Calculated properties

We ran HSEsol on ZrFeRhGa (space group F-43m) ((001) biaxial strain, ε = +0.75%) (remark: without LO-TO splitting) and found that its highest Γ-point phonon frequency is 257 cm^-1. We ran GGA-PBEsol on TiSi3C4 (space group Pmm2) ((001) biaxial strain, ε = +0.5%) (remark: without LO-TO splitting) and found that its highest Γ-point phonon frequency is 823 cm^-1. We ran GGA-PBEsol on FePt3B2 (space group Fmm2) (remark: without LO-TO splitting) and found that its highest Γ-point phonon frequency is 402 cm^-1. We ran PET-OMat-S (machine-learned potential) on Sc2PN (space group P4/mmm) (remark: without LO-TO splitting) and found that its highest Γ-point phonon frequency is 420 cm^-1. When Sc2SbTe (space group P4/mmm) is calculated with GGA-PBEsol (remark: without LO-TO splitting), the highest Γ-point phonon frequency is 223 cm^-1. We ran DFT-LDA on fluorite-type strontium bromide (remark: without LO-TO splitting) and found that its highest Γ-point phonon frequency is 120 cm^-1. We ran r²SCAN on PbSiO4 (space group P2/c) (remark: without LO-TO splitting) and found that its highest Γ-point phonon frequency is 818 cm^-1. We ran HSE on ZrTiSi (space group I4/mmm) (+2.4% biaxial strain in the (001) plane, other dimensions held) (remark: without LO-TO splitting) and found that its highest Γ-point phonon frequency is 325 cm^-1. We ran GGA-PBEsol on Zn3S2Te (space group I-4m2) (-1% uniaxial deformation along [001]) (remark: without LO-TO splitting) and found that its highest Γ-point phonon frequency is 303 cm^-1. When AlGa2NAs2 (space group Imm2) (+0.75% uniaxial deformation along [100]) is calculated with r²SCAN (remark: without LO-TO splitting), the highest Γ-point phonon frequency is 469 cm^-1. When CsCoS2 (space group Immm) (-1.2% uniaxial strain along [001]) is calculated with MACE-MPA-0 (machine-learned potential) (remark: doubtful: it relaxed to a cell whose proportions differ from the given one's by over 8%; without LO-TO splitting), the highest Γ-point phonon frequency is 312 cm^-1. We ran DFT-LDA on B2 CoHf (space group Pm-3m) (lattice fixed to that of CoIn) (remark: without LO-TO splitting) and found that its highest Γ-point phonon frequency is 188 cm^-1. When RuNiAgAl2 (space group I4mm) is calculated with PET-OMat-S (machine-learned potential) (remark: without LO-TO splitting), the highest Γ-point phonon frequency is 335 cm^-1. When Ta5Pt (space group Cmmm) is calculated with r²SCAN (remark: without LO-TO splitting), the highest Γ-point phonon frequency is 186 cm^-1. We ran GGA-PBEsol on CdMg4S4Se (space group I-4m2) (remark: without LO-TO splitting) and found that its highest Γ-point phonon frequency is 391 cm^-1. When Mg2PbSiSb4 (space group I-4) ((001) biaxial strain, ε = +0.8%) is calculated with GGA-PBEsol (remark: without LO-TO splitting), the highest Γ-point phonon frequency is 325 cm^-1. We ran GGA-PBEsol on CuGa3P2Te2 (space group P-4m2) (remark: without LO-TO splitting) and found that its highest Γ-point phonon frequency is 340 cm^-1. When Cs2K2BeSb2 (space group R-3m) is calculated with PET-MAD-S 1.6 (machine-learned potential) (remark: without LO-TO splitting), the highest Γ-point phonon frequency is 736 cm^-1. We ran GGA-PBEsol on Ti7GaN2 (space group Fm-3m) (remark: without LO-TO splitting) and found that its highest Γ-point phonon frequency is 651 cm^-1. We ran HISS+SOC on HfCu4Al (space group F-43m) (remark: without LO-TO splitting) and found that its highest Γ-point phonon frequency is 339 cm^-1. When CaMg2Pd3 (space group P4/mmm) is calculated with MACE-MPA-0 (machine-learned potential) (remark: without LO-TO splitting), the highest Γ-point phonon frequency is 254 cm^-1. As measured, AgInTe2 (I-42d) at ambient pressure has a highest zone-centre phonon of 168 cm⁻¹ (far-infrared reflectivity). When chalcopyrite silver indium telluride (at a pressure of 0.5 GPa) is calculated with GGA-PBEsol (remark: without LO-TO splitting), the highest Γ-point phonon frequency is 168 cm^-1. When Pb2SeTe (space group Pmm2) (+0.8% uniaxial deformation along [010]) is calculated with r²SCAN (remark: without LO-TO splitting), the highest Γ-point phonon frequency is 94 cm^-1. When Ag2B2SeTe3 (space group C2) is calculated with r²SCAN (remark: without LO-TO splitting), the highest Γ-point phonon frequency is 546 cm^-1. We ran r²SCAN on Sr4CdS5 (space group I4/mmm) (remark: without LO-TO splitting) and found that its highest Γ-point phonon frequency is 323 cm^-1. We ran r²SCAN on WRu2Ni (space group P4/mmm) (lattice fixed to that of NbRu2Ni) (remark: without LO-TO splitting) and found that its highest Γ-point phonon frequency is 220 cm^-1. We ran GGA-PBEsol on Ta2NbW3C3 (space group P3m1) (remark: without LO-TO splitting) and found that its highest Γ-point phonon frequency is 681 cm^-1. We ran PET-MAD-S 1.6 (machine-learned potential) on CdSe (cadmium selenide) (space group R3m) (remark: without LO-TO splitting) and found that its highest Γ-point phonon frequency is 198 cm^-1. When Ta2CrFe (space group Fm-3m) ((001) biaxial strain, ε = +3%) is calculated with HSE (remark: without LO-TO splitting), the highest Γ-point phonon frequency is 320 cm^-1. When Pd2ZnAl (space group P4/mmm) is calculated with GGA-PBEsol (remark: without LO-TO splitting), the highest Γ-point phonon frequency is 298 cm^-1. When BaLaN (space group P4/nmm) is calculated with GGA-PBEsol (remark: doubtful: differences from other cells or methods may come from unequal k-meshes, smearings or other settings; without LO-TO splitting), the highest Γ-point phonon frequency is 373 cm^-1. We ran vdW-DF3-opt2 on YAu2Si2 (space group I4/mmm) (lattice fixed to that of YFe2Si2) (remark: without LO-TO splitting) and found that its highest Γ-point phonon frequency is 718 cm^-1.